Computed values

CrH3K (space group Pm-3m, No. 221) / PBEsol (remark: doubtful) / density of electronic states g(E) within roughly 0.2 eV on either side of the Fermi level 0.121 states/eV per atom / spin polarization near the Fermi level 92.04 %
GeO8SiSn2 (space group Pm, No. 6), -0.75% (001) biaxial strain / rigid-ion Morse (force field) / cell volume per atom 10.3 Å^3/atom
AuGaO2 (space group P4mm, No. 99) / PBE (remark: doubtful: it includes the strain energy of another functional's geometry) / formation enthalpy -0.40 eV/atom
Ba2TiSnO6 (space group P4/mmm), +2% biaxial strain in the (001) plane / rigid-ion Morse (force field) / cell volume per atom 13.8 Å^3/atom
CdMg2O8Zn5 (space group R3m, No. 160), -0.75% (0001) biaxial strain / PBE / lattice strain perpendicular to the (0001) planes 0.561 %
D022 Al3Ta (space group I4/mmm, No. 139) / PET-OMat-S (machine-learned potential) / cell volume per atom 16.0 Å^3/atom; vs experiment: volume = 15.75 Å³/atom (293 K, diffraction)
ReO3-type O3W, +1.6% [001] uniaxial strain, lateral dimensions fixed / LDA / mean nearest-neighbor separation 1.901 Å / shortest W nearest-neighbour distance 1.893 Å / longest W bond length in the first coordination shell 1.923 Å
Al6As6GaSb (space group R3m, No. 160), -1% (0001) biaxial strain / PBE / cell volume per atom 24.1 Å^3/atom
N3NbTa2 (space group P-6, No. 174) / revPBE / density of electronic states g(E) within roughly 0.2 eV on either side of the Fermi level 0.102 states/eV per atom
willemite-II N4Si3, pressure: 15 GPa / rSCAN / cell volume per atom 9.0 Å^3/atom; vs experiment: N4Si3 (P63/m) at ambient pressure: volume = 10.42 Å³/atom (diffraction)
N4Sn3 (space group P31c, No. 159) / MACE-MPA-0 (machine-learned potential) / modulus of rigidity (Hill average) 40.40 GPa / Young's modulus (Voigt–Reuss–Hill average) 108.2 GPa / elastic stiffness constant C11 166.2 GPa / elastic stiffness constant C12 85.59 GPa / elastic stiffness constant C13 81.78 GPa / elastic stiffness constant C33 180.9 GPa; vs experiment: N4Sn3 (γ, spinel, Fd-3m): shear modulus = 64 GPa (nanoindentation)
matlockite (ClFPb), -1.5% (001) biaxial strain / PBE (remark: without LO-TO splitting) / highest Γ-point phonon frequency 281 1/cm